r2SCAN+rVV10 gives ScInSe3 (R3m) a bulk modulus B of 37 GPa.
DFT-r2SCAN gives AlOCl (Pmmn) a volume per atom of 15.3 Å3/atom. Experimentally, it has a volume of 16.71 Å³/atom (diffraction).
DFT-r2SCAN predicts that LiYbAlF6 (P-31c) has a modulus of rigidity of 37.2 GPa and a tensile modulus of 96 GPa.
DFT-r2SCAN predicts that Mo3CP (Cmcm) has a volume per atom of 12.8 Å3/atom.